Calculated properties

| formula | space group | case | experiment | method | remark | result |
|---|---|---|---|---|---|---|
| orthorhombic Nb₂CN | Imm2 | (100) facet, 4.5-Å-thick slab | - | r²SCAN | - | mean distance to the nearest neighbour 2.094 Å; distance between the film's outermost nuclei 2.778 Å; shortest distance between two atoms 2.020 Å |
| trigonal HfTi₂Te₆ | P3̄1m | 2D sheet, 2 ML | - | rVV10 | - | work function 4.99 eV |
| tetragonal V₂CrCo | P4/mmm | - | - | PET-OMat-S (machine-learned potential) | - | elastic constant C44 58.82 GPa; Poisson's ratio (Hill average) 0.345; longitudinal speed of sound in a polycrystal 6.358 km/s; transverse speed of sound in a polycrystal 3.092 km/s; elastic Debye temperature 450.3 K |
| orthorhombic Sc₅PtPd₂ | Fmmm | neutral Sc antisite on the Pt site (Sc_Pt), 32-atom simulation cell | - | HSE | - | density of states within about 0.4 eV of the Fermi level 0.772 states/eV per atom |
| triclinic Cd₃Zn₄Te₇ | P1 | Te-site Bi (Bi_Te) (site 3 of 7), substitution level 1/14 | - | GGA-PBEsol | doubtful | substitution energy 1.74 eV |
| Na3Bi | P-3c1 | - | Na3Bi (P63/mmc): band gap 0.3 eV (film, 2 layers, 5 K, scanning tunnelling spectroscopy) | HISS | - | theoretical widest gap near the Fermi level 0.484 eV; theoretical gap between filled and empty levels 0.484 eV |
| orthorhombic Ba₂PtPd₃Ga₄ | C222 | Pd-site Zn (Zn_Pd) (5-fold site), substitution level 1/9 | - | GGA-PBEsol | - | lattice constant a 6.333 Å; lattice constant b 6.279 Å; lattice constant c 10.38 Å; mean distance from the doped site to its 5 nearest neighbours 2.666 Å; change in volume per atom 0.453 % |
| tetragonal Cs₂NiH₄ | I4/mmm | (100) facet, 15.2-Å-thick slab | - | GGA-PBEsol | - | surface energy 0.19 J/m2 |
| AlB2-type ScB2 | - | Na substituting for Sc, 1 in 8 | - | LDA | doubtful: it includes the strain energy of another functional's geometry | substitution energy 4.32 eV |
| monoclinic Sc₄Te₄Se | C2/m | - | - | MACE-MPA-0 (machine-learned potential) | - | volume 26.5 Å³/atom |
| cubic NaCdAs | F4̄3m | (110) facet, 13.8-Å-thick slab | - | HSE | - | theoretical band gap 0.65 eV |
| lithium niobite (LiNbO₂) | - | Nb-site Pb (Pb_Nb), substitution level 1/8 | - | HSE | - | theoretical gap between filled and empty levels 0.000 eV; net spin moment of the cell 1 μB; largest spin moment on one atom 0.121 μB |